Compound; Space group; Case; Theory; Remark; Result; measured
BiSbI6; -; 2D sheet, uniaxial ε = +2% along the shortest lattice translation; DFT-r2SCAN; -; electron affinity 4.04 eV; -
ordered Cd0.5Hg0.5O; P4/mmm, #123; uniaxial [100] strain of +1.5%; DFT (LDA); -; "density of states within about 0.2 eV of the Fermi level 0.162 states/eV per atom; mean Fermi velocity 3.674 10⁵ m/s"; -
CdHgC2S6; R-3, #148; -; PET-OMat-S (machine-learned potential); -; formation energy 0.15 eV per atom; -
TiTaGeSi3; C222, #21; under biaxial strain of -3% in the (010) plane; DFT-r2SCAN; -; "lattice constant a 4.703 Å; lattice constant b 8.505 Å; lattice constant c 8.370 Å; density 7.651 g/cm³; mean distance to the nearest neighbour 2.466 Å; shortest distance from Ti to its first shell of neighbours 2.499 Å"; -
BaBiS2Br; I4mm; -; SCAN; doubtful: it includes the strain energy of another functional's geometry; formation energy -1.21 eV per atom; -
Pb6C5Ge; P31m, #157; -; PBE+D3(BJ); -; density of states within about 0.4 eV of the Fermi level 0.072 states/eV per atom; -
orthorhombic yttrium chromite; -; (100) biaxial strain, ε_∥ = +2%, ε_⊥ = 0; DFT-r2SCAN; not the ground state; net magnetic moment 0.60 μB per atom; -
ordered AgIn0.5Al1.5; Fmm2, #42; -; MACE-MPA-0 (machine-learned potential); without LO-TO splitting; highest zone-center phonon frequency 245 cm⁻¹; -
SnSi4C5; P3m1; -2% uniaxial strain along [0001]; DFT-PBE; -; volume 11.5 Å³ per atom; -
stishovite (SiO2); P42/mnm; +2.25% shear strain between [001] and [110]; HSE06@PBE; -; calculated band gap 7.73 eV; unstrained SiO2 (P42/mnm): optical gap 8.75 eV (single crystal, 290 K, optical absorption threshold)
W2C (tungsten semicarbide); Pbcn, #60; uniaxial [001] strain of +2.4%; DFT-PBEsol; -; volume 12.4 Å³ per atom; -
AgCrHfS4 (silver chromium hafnium sulfide); P2/m, #10; -; PET-OMat-S (machine-learned potential); -; volume 20.5 Å³ per atom; -
MoCrSi2 (molybdenum chromium silicide); P21, #4; under biaxial strain of +1.6% in the (100) plane; LDA+SOC; -; density of states within about 0.2 eV of the Fermi level 0.940 states/eV per atom; -
TaPbSe2 (tantalum lead selenide); P-6m2, #187; -; DFT-r2SCAN; -; volume 24.6 Å³ per atom; volume 23.96 Å³/atom (diffraction)
Sn2ZrTiO6 (tin zirconium titanium oxide); Pmm2, #25; -; DFT (LDA); doubtful: the result may have an error that comes from the set-up or the analysis; mean electron effective mass 0.50 electron masses; -
SrTiO2Se; Pmm2, #25; -; DFT (LDA); -; "lattice constant a 3.804 Å; lattice constant b 4.805 Å; lattice constant c 4.562 Å; density 4.908 g/cm³; mean distance to the nearest neighbour 2.158 Å; shortest distance from O to its first shell of neighbours 1.719 Å"; -